formula  symmetry  case  experiment  theory  result
tetragonal ordered Zn2Ge0.75Si0.25O4  P-4m2  H at an interstitial site  -  the study of a defect in DD-RSH-CAM (with r2SCAN's lattice and size correction)  DD-RSH-CAM donor level of Hi below the conduction band minimum 0.13 eV; acceptor charge transition level (CTL) of the defect above EV in DD-RSH-CAM 5.15 eV; DD-RSH-CAM energy separation between the deepest defect level and the nearer of the VBM and CBM 0.13 eV; H⁺ interstitial formation energy for EF at the top of the valence band (DD-RSH-CAM, chemical potential set by H2 gas) -2.85 eV
epsilon-Ag3Sn  Pmmn  -  volume 18.49 Å³/atom (diffraction)  r2SCAN  volume 18.8 Å³ per atom
monoclinic yttrium oxide fluoride (YOF)  P2_1/c  -  -  an estimate of Ce³⁺'s light (PBEsol ΔSCF and a learned potential's force constants, scaled to measurement)  estimated Eem (Ce³⁺, 5d→4f) 3.39 eV
tetragonal ZrCoNiGaAl4(0 0 1)  I4mm  slab: large  -  RPBE  ΔE_N (RPBE) -1.41 eV